DFT results

When SrO (Fm-3m) is measured, the highest zone-centre phonon is 224 cm⁻¹.
Task: estimate the r2SCAN result for SrO (strontium oxide) (P6_3/mmc) (initialized in the wurtzite phase) (remark: without LO-TO splitting).
Answer: highest zone-center phonon frequency 319 cm-1